According to HISS, Hf3Ga2 in P4/mbm has a DOS within ~0.2 eV of EF of 0.739 states/eV per atom.
At the r2SCAN+rVV10 level, MoRu2 in C2/m (+1% uniaxial strain parallel to [100]) shows a DOS within ~0.2 eV of EF of 0.790 states/eV per atom.
According to rev-vdW-DF2, ReSn2S2Se4 in P3m1 has a DOS within ~0.2 eV of EF of 0.431 states/eV per atom.
According to MS-PBEl, NaUO4 in R-3m has a DOS within ~0.2 eV of EF of 0.363 states/eV per atom.
At the optB86b-vdW level, Cu2Ag7 in P-31m (at 3 GPa) shows a DOS within ~0.2 eV of EF of 0.238 states/eV per atom.
According to vdW-DF3-opt2, Cu3Au-type TiPt3 (-1% uniaxial strain parallel to [110]) (remark: doubtful) has a DOS within ~0.2 eV of EF of 0.465 states/eV per atom and an average vF of 2.383 10⁵ m/s.
According to DFT-PBEsol, Ti3Cu4 in I4/mmm (-2.4% uniaxial strain along [001]) has a DOS within ~0.2 eV of EF of 0.557 states/eV per atom, a near-EF spin polarization of 3.86 %, a maximum local spin moment of 0.225 Bohr magnetons, a strain energy Es of 4.085 meV/atom and a uniaxial tensile stress (negative in compression) of -3.987 GPa. In experiments on unstrained Ti3Cu4 (I4/mmm), the ordered moment is 0.17 μB (single crystal, for Ti, 5 K, single-crystal neutron diffraction).
According to DFT-PBEsol, W2MoGe2Si4 in Fmm2 has a DOS within ~0.2 eV of EF of 0.115 states/eV per atom.
According to DFT-PBEsol, Ag4Sn in C2/m (remark: doubtful) has a DOS within ~0.2 eV of EF of 0.257 states/eV per atom.
At the DFT-PBEsol level, CoPt3Al2 in P4mm (at the lattice parameters of CoNi3Al2) shows a DOS within ~0.2 eV of EF of 0.673 states/eV per atom.
At the HSEsol level, Pd3Ag2 in P4/mmm ((001)-plane biaxial strain: -1%) shows a DOS within ~0.2 eV of EF of 0.427 states/eV per atom, a strain energy Es of 1.580 meV/atom and an average in-plane normal stress (+ tensile, − compressive) of -1.907 GPa.
According to DFT-PBEsol, HfTaGe in I4/mmm has a DOS within ~0.2 eV of EF of 0.438 states/eV per atom.
At the PBEsol+SOC level, KRhF6 in R-3 ((10-10)-plane biaxial strain: +2%) shows a DOS within ~0.2 eV of EF of 0.757 states/eV per atom, a maximum local spin moment of 1.139 Bohr magnetons and a largest magnitude of the atomic orbital moment μL of 0.211 Bohr magnetons.
At the SCAN level, Mn4GaTl in Cmmm shows a DOS within ~0.2 eV of EF of 0.978 states/eV per atom.
At the TM level, δ-Pd2Al3 in P-3m1 ([1-100] axis strained by +2%, remaining dimensions unchanged) shows a DOS within ~0.2 eV of EF of 0.245 states/eV per atom.
At the DFT-HSE06 level, Fe3Cu4 in R3 shows a DOS within ~0.2 eV of EF of 0.306 states/eV per atom, a near-EF spin polarization of -28.50 % and a maximum local spin moment of 3.186 Bohr magnetons.
At the DFT-PBEsol level, TaWNiAl in F-43m shows a DOS within ~0.2 eV of EF of 0.714 states/eV per atom, an average vF of 2.044 10⁵ m/s, a G_VRH of 60.00 GPa, a Hill Young's modulus EH of 163.9 GPa, an elastic tensor component C11 of 268.2 GPa and an elastic tensor component C12 of 171.1 GPa.
At the DFT-HSE06 level, ScPd2Ga in Cmcm shows a DOS within ~0.2 eV of EF of 0.365 states/eV per atom.
According to DFT-r2SCAN, Co2PdFe4 in I4mm ((110)-plane biaxial strain: +1.6%) has a DOS within ~0.2 eV of EF of 0.498 states/eV per atom, a near-EF spin polarization of -50.08 %, a maximum local spin moment of 3.142 Bohr magnetons, a strain energy Es of 5.602 meV/atom and an average in-plane normal stress (+ tensile, − compressive) of 4.557 GPa.
According to DFT-PBEsol, Fe2CoCuB4 in Imm2 has a DOS within ~0.2 eV of EF of 0.508 states/eV per atom, a near-EF spin polarization of -38.63 % and a maximum local spin moment of 0.878 Bohr magnetons.
At the DFT-PBEsol level, WAu3 in P63/mmc shows a DOS within ~0.2 eV of EF of 0.873 states/eV per atom.
At the DFT-PBEsol level, Sc3Cd2In in P4/mmm ((100)-plane biaxial strain: -1.2%) shows a DOS within ~0.2 eV of EF of 0.997 states/eV per atom, a strain energy Es of 1.092 meV/atom and an average in-plane normal stress (+ tensile, − compressive) of -0.652 GPa.
According to DFT-r2SCAN, Sc6CSb in R-3 (on the lattice of Ti6CSb) has a DOS within ~0.2 eV of EF of 0.835 states/eV per atom.
At the DFT-PBEsol level, CeSn in I4_1/amd shows a DOS within ~0.2 eV of EF of 3.499 states/eV per atom, an average vF of 1.131 10⁵ m/s, a near-EF spin polarization of 59.04 % and a maximum local spin moment of 0.508 Bohr magnetons.